Pb2TiSnO6 (Pmm2), +1.5% biaxial strain in the (001) plane, other dimensions held / LDA / electron effective mass 0.63 m_0
HfN (P6$_{3}$/mmc) / PBEsol / formation energy from the elements -2.13 eV atom⁻¹ [experiment: HfN (B1, Fm-3m): formation enthalpy -88.2 kcal/mol (298 K)]
half-Heusler SnAuLu, +1.6% axial strain along [001] at fixed cross-section / PBE / average nearest-neighbor distance ⟨d$_{NN}$⟩ 2.894 Å / distance from tin to the closest atom in its first coordination shell 2.894 Å / largest Sn–ligand distance in the first coordination shell 2.894 Å
GeS (R3m) / LDA / atomic volume 18.9 A^3/atom [experiment: GeS (Pnma): volume 20.48 Å³/atom (diffraction)]
BiF$_{3}$ (P6$_{3}$/mmc) / HSE06@PBE / calculated minimum direct band gap 6.653 eV
Fe$_{2}$OSe (R-3m) / revPBE (remark: not the ground state) / formation energy from the elements -0.34 eV atom⁻¹
Al$_{2}$InAsP$_{2}$ (Cm) / HSE06@PBE / calculated band gap 2.23 eV
AgInW2O8 (P2/c) / r2SCAN / distance from tungsten to the closest atom in its first coordination shell 1.745 Å / largest W–ligand distance in the first coordination shell 2.210 Å
La$_{2}$BeSb$_{2}$Te (P-6m2), at 1.5 gigapascals / r2SCAN / electron effective mass 0.55 m_0
CoFe$_{3}$S$_{2}$Se$_{2}$ (Pm), uniaxial strain ε = -2% along [100] / LDA / DOS within ~0.2 eV of E$_{F}$ 0.775 states/eV per atom
Sn$_{5}$MgO$_{6}$ (P4mm), biaxial ε$_{∥}$ = -1.5%, (001) plane / rev-vdW-DF2 / lattice strain perpendicular to the (001) planes 1.541 %
Fe4RhCo3 (P4/mmm), at 9 GPa / revPBE / DOS within ~0.2 eV of E$_{F}$ 0.794 states/eV per atom / spin polarization near E$_{F}$ -61.20 % / highest spin moment of any atom 2.824 Bohr magnetons
B$_{2}$AsSb (P-4m2) / PBE+D4 / atomic volume 15.7 A^3/atom
Th$_{2}$SbN$_{2}$ (I4/mmm), biaxial ε$_{∥}$ = -2%, (001) plane / PBEsol (remark: without LO-TO splitting) / ω$_{max}$(Γ) 583 cm-1
HfWTa$_{3}$C$_{5}$ (Imm2) / PBEsol / density ρ 14.55 g/cm³ / average nearest-neighbor distance ⟨d$_{NN}$⟩ 2.209 Å / length of lattice vector a 3.142 Å / cell parameter along the b axis 4.451 Å / c-axis length 15.75 Å / average distance from the Hf site to its 6 nearest neighbors 2.250 Å
MoN (P63/mmc), +0.8% uniaxial strain along [0001] / r2SCAN / energy difference ΔE with respect to the unstrained lattice 1.239 meV atom⁻¹ / applied uniaxial stress (σ > 0 for tension) 5.045 GPa
cubic PbHfO3 (Pm-3m) / PET-OMat-S (machine-learned potential) / atomic volume 14.3 A^3/atom [experiment: PbHfO3 (Pbam): volume 14.12 Å³/atom (diffraction)]
PdPtIr$_{2}$Si$_{4}$ (Pm) / PET-MAD-S 1.6 (machine-learned potential) / formation energy from the elements -0.71 eV atom⁻¹
Sn$_{2}$KAsBr$_{2}$ (P-6m2), applied [0001]–[11-20] shear of +2.4% / PBEsol / calculated band gap 0.00 eV
WMoO$_{5}$ (I4mm) / MACE-MPA-0 (machine-learned potential) (remark: without LO-TO splitting) / ω$_{max}$(Γ) 908 cm-1
WC-type MoP, biaxial ε$_{∥}$ = -2%, (0001) plane / PBE / lattice strain perpendicular to the (0001) planes 1.321 %
rhombohedral LaGaO3 (R-3c), -0.75% biaxial strain in the (0001) plane / PBEsol / calculated band gap 3.83 eV [experiment: unstrained LaGaO3 (orthorhombic perovskite, Pnma): band gap 4.4 eV]
Os$_{4}$NaCsO$_{12}$ (I-4m2) / PBEsol / density ρ 7.173 g/cm³ / average nearest-neighbor distance ⟨d$_{NN}$⟩ 2.023 Å / length of lattice vector a 7.143 Å / c-axis length 10.06 Å / average distance from the Na site to its 6 nearest neighbors 3.113 Å
wurtzite ZnTe (P63mc), +0.8% biaxial strain in the (0001) plane / PET-OMat-S (machine-learned potential) / atomic volume 29.9 A^3/atom [experiment: unstrained ZnTe (P63mc): volume 27.59 Å³/atom (diffraction)]